{"compound": "ZnSiO3", "space_group": "R32", "system": "-1% biaxial strain in the (0001) plane", "method": "HSE06@PBE", "calculated bandgap [eV]": 5.43}
{"compound": "MgLa2MoO6", "space_group": "R-3", "method": "GGA-PBE", "calculated bandgap [eV]": 0.00}
{"compound": "AlB3N3P", "space_group": "Imm2", "system": "P = 1.5 GPa", "method": "rev-vdW-DF2", "calculated bandgap [eV]": 1.07}
{"compound": "GaAl3PSbAs2", "space_group": "Amm2", "system": "+3.6% equibiaxial strain in (001)", "method": "r2SCAN+D4", "calculated bandgap [eV]": 0.86}
{"compound": "fluorite ZrO2", "method": "HSE06@PBE", "calculated bandgap [eV]": 5.32, "measured": "band gap = 5.8 eV (cubic fluorite, indirect)"}
{"compound": "ordered Sc0.75In0.25N", "space_group": "C2/m", "method": "LDA (VWN)", "calculated bandgap [eV]": 0.91}
{"compound": "GaSb", "space_group": "Fm-3m", "method": "HSE06+D3(BJ)", "calculated bandgap [eV]": 0.00, "measured": "GaSb (zincblende, F-43m): band gap = 0.81 eV (4 K)"}
{"compound": "GaP", "space_group": "F-43m", "system": "on the lattice of GaAs", "method": "B3LYP", "calculated bandgap [eV]": 2.01, "measured": "unstrained GaP (cubic, F-43m): band gap = 2.26 eV (300 K)"}